When CdPbF<sub>6</sub> [R-3] is calculated with r2SCAN meta-GGA, the lowest zone-centre optic mode frequency (negative when imaginary) is 91.68 cm-1.

When MgAl<sub>2</sub>Te<sub>4</sub> [I-4] is calculated with N12, the lowest zone-centre optic mode frequency (negative when imaginary) is 56.38 cm-1, the one-third of the trace of the high-frequency dielectric tensor is 6.980, the polarization-averaged long-wavelength refractive index is 2.642 and the n<sub>e</sub> − n<sub>o</sub> is 0.050.

When SrAgCuGe<sub>2</sub> [I-4m2] is calculated with HSE06 hybrid DFT, the lowest zone-centre optic mode frequency (negative when imaginary) is 61.52 cm-1.

When YAu<sub>2</sub>Al [Fm-3m] is calculated with DFT (PBEsol), the lowest zone-centre optic mode frequency (negative when imaginary) is 66.02 cm-1.

When Zn<sub>6</sub>HgS<sub>6</sub>Se [R3m] is calculated with PET-OMat-S (machine-learned potential), the lowest zone-centre optic mode frequency (negative when imaginary) is 26.21 cm-1.

When A15 Ta<sub>3</sub>Au is calculated with HSE12s, the lowest zone-centre optic mode frequency (negative when imaginary) is 81.63 cm-1.

We ran MACE-MPA-0 (machine-learned potential) on InCuAsO<sub>4</sub> [I-4] (fixed AgCuAsO<sub>4</sub> cell) and found that its lowest zone-centre optic mode frequency (negative when imaginary) is -68.84 cm-1.

We ran r2SCAN meta-GGA on scheelite-type YVO4 [I41/a] and found that its lowest zone-centre optic mode frequency (negative when imaginary) is 151.9 cm-1, its lattice thermal conductivity (κ<sub>xx</sub> + κ<sub>yy</sub> + κ<sub>zz</sub>)/3 at 300 K is 7.355 W m⁻¹ K⁻¹, its κ<sub>L</sub> (⊥ c, 300 K) is 7.889 W m⁻¹ K⁻¹, its phonon thermal conductivity along the c-axis at 300 K is 6.289 W m⁻¹ K⁻¹ and its Tr(κ<sub>L</sub>)/3 at 300 K with zero isotopic mass variance is 7.359 W m⁻¹ K⁻¹. Experiment gives YVO4 (I41/amd) a thermal conductivity of 8.9 W/(m K) (in the basal plane, 295 K, quasi-one-dimensional flash method) and a thermal conductivity of 12.1 W/(m K) (along c, 295 K, quasi-one-dimensional flash method).

When LuMo<sub>5</sub> [P4/mmm] (-0.5% axial strain in the [100] direction) is calculated with HSE06 hybrid DFT, the lowest zone-centre optic mode frequency (negative when imaginary) is 62.25 cm-1.

When WRh<sub>2</sub>Al [P4/mmm] is calculated with DFT (PBEsol), the lowest zone-centre optic mode frequency (negative when imaginary) is 143.9 cm-1.

We ran DFT (PBEsol) on AuMgBi [R-3m] and found that its lowest zone-centre optic mode frequency (negative when imaginary) is 40.53 cm-1.

When ordered Ba<sub>0.5</sub>Sr<sub>0.5</sub>SeO<sub>3</sub> [R-3] (+1% axial strain in the [1-100] direction) is calculated with DFT (PBEsol), the lowest zone-centre optic mode frequency (negative when imaginary) is 75.23 cm-1, the one-third of the trace of the high-frequency dielectric tensor is 3.305 and the polarization-averaged long-wavelength refractive index is 1.818.